PBE run on Pb2SSe, ultrathin sheet, +1% uniaxial strain in its plane, at right angles to a shortest lattice vector finished: lowest optical phonon at the zone centre (negative if imaginary) = 34.73 cm⁻¹
MACE-MPA-0 (machine-learned potential) run on IrPtNi2Si4 [Pm] finished: lowest optical phonon at the zone centre (negative if imaginary) = 78.61 cm⁻¹
PET-OMAD-S (machine-learned potential) run on Ta2VMoP4 [Pm], +2% uniaxial strain along [010], other dimensions held finished: energy relative to the unstrained cell = 4.426 meV/atom, uniaxial stress, positive in tension = 4.671 GPa
PET-OMAD-S+D3(BJ) (machine-learned potential) run on Al4P3As [Amm2], -1.2% uniaxial strain along [010] finished: energy relative to the unstrained cell = 1.112 meV/atom, uniaxial stress, positive in tension = -1.390 GPa
LDA run on anatase TiO2 finished: volume = 11.0 Å³/atom; vs expt.: volume 11.36 Å³/atom (diffraction)
PBE run on VTe2, sheet finished: work function = 4.47 eV
r2SCAN run on Sc2AsPO8 [I-4m2], +2% uniaxial strain along [100] finished: calculated smallest direct gap = 4.428 eV
PET-OMat-S+D3(BJ) (machine-learned potential) run on InGaTe2 [P-6m2] finished: volume = 32.5 Å³/atom
SevenNet-0 (machine-learned potential) run on Mg3Bi2 [Pn-3m] finished: lowest optical phonon at the zone centre (negative if imaginary) = -50.14 cm⁻¹
rigid-ion Morse (force field) run on Si2GeO6 [C222], +2% biaxial strain in the (001) plane finished: volume = 15.1 Å³/atom
PBE run on InCuSc2O4 [P-6m2] (remark: without LO-TO splitting) finished: top optical phonon = 683 cm-1
HSE06@PBE run on ferroelectric LiNbO3 [R3c], +2.4% biaxial strain in the (10-10) plane finished: calculated band gap = 5.30 eV; vs expt.: unstrained LiNbO3 (R3c): band gap 3.95 eV (optical absorption)
TPSS run on Ni, no spin finished: calculated band gap = 0.00 eV; vs expt.: Ni (Fm-3m): band gap 0 eV (a metal, no gap)
PBE+U run on SrFe2Ta2O9 [Cmc21] finished: volume = 14.8 Å³/atom
PBE+D3(BJ) run on W3MoSe8 [P-6m2] finished: hole mass (harmonic mean over directions) = 0.881 m_e
PBE run on In3P2As [Imm2], +1.5% uniaxial strain along [100] finished: lattice constant a = 4.333 Å, lattice constant b = 12.80 Å, lattice constant c = 5.982 Å, density = 4.818 g/cm³, mean distance to the nearest neighbour = 2.598 Å, shortest distance from P to its first shell of neighbours = 2.583 Å
rigid-ion Morse (force field) run on MgZnO2 [R-3m], +1% uniaxial strain along [11-20], other dimensions held finished: lowest optical phonon at the zone centre (negative if imaginary) = 118.2 cm⁻¹
PBE+D3(BJ) run on WMoS2Se2 [P3m1], -1.5% biaxial strain in the (0001) plane finished: lattice constant a = 3.165 Å, lattice constant c = 12.48 Å, density = 7.698 g/cm³, mean distance to the nearest neighbour = 2.438 Å, shortest distance from Mo to its first shell of neighbours = 2.393 Å, longest distance from Mo to its first shell of neighbours = 2.515 Å
GLLB-SC run on ZrGeSiO6 [P2] finished: calculated smallest direct gap = 8.253 eV
PBE+U run on ZrMo2O8 [C2/c], +1.5% biaxial strain in the (010) plane finished: calculated band gap = 3.09 eV
PBEsol run on Al3In2GaSe6Te3, ultrathin sheet (remark: doubtful) finished: electron affinity = 4.83 eV
PBE run on GaP finished: energy relative to the R-3m structure = -133.0 meV/atom
r2SCAN+D3(BJ) run on GaBNAs [P-6m2], at 0.5 GPa finished: volume = 17.1 Å³/atom
PBEsol run on PdMg [P4/mmm] finished: bulk modulus = 108 GPa